Simulation summary

We ran HSEsol on the (11-20) surface of CdHgSSe in P3m1 (4.2 Å film) and found that its calculated band gap is 2.60 eV.
When a (101̄0)-oriented surface of hexagonal La₂Zn₃Al₆ in P6̄2m, #189 (slab thickness = 20.1 Å) is calculated with GGA-PBEsol, the calculated band gap is 0.00 eV.
When a (110)-oriented surface of tetragonal Ir₃Rh₅ in P4/mmm, #123 (slab thickness = 7.6 Å) is calculated with HSE, the calculated band gap is 0.00 eV.
When a (110)-oriented surface of tetragonal Y₅Ru₄Ni in P4/mmm, #123 (slab thickness = 4.8 Å) is calculated with HSE, the calculated band gap is 0.00 eV.
When the (110) surface of Rb4Hg2O in C2/m (12.4 Å film) is calculated with r²SCAN, the calculated band gap is 0.00 eV.
We ran r2SCAN+D3(BJ) on a (110)-oriented surface of cubic ScAu₂Al in Fm3̄m, #225 (slab thickness = 11.5 Å) and found that its calculated band gap is 0.00 eV. In experiments on bulk ScAu2Al (Fm-3m), the band gap is 0 eV (a metal, no gap).
When orthorhombic Ti₅In in Cmmm, #65 is calculated with GGA-PBEsol, the calculated band gap is 0.00 eV.
When a (0001)-oriented surface of rhombohedral V₄Mo in R3̄m, #166 (slab thickness = 13.0 Å) is calculated with HSE, the calculated band gap is 0.00 eV.
We ran HISS on a (112̄0)-oriented surface of trigonal MgZn₂N₂ in P3̄m1, #164 (slab thickness = 6.6 Å) and found that its calculated band gap is 2.31 eV.
We ran HSE on a (001)-cut slab of Mg₃PdIn (~9 Å thick, indexed on the ordered crystal's axes, outermost In replaced by Sn) and found that its calculated band gap is 0.00 eV.
When a (010)-oriented surface of monoclinic SrSbS₂I in P2₁/m, #11 (slab thickness = 15.7 Å) is calculated with HISS, the calculated band gap is 2.76 eV.
We ran GGA-PBEsol on orthorhombic Sr₂Cu₃S₃O₂ in Imm2, #44 and found that its calculated band gap is 0.00 eV.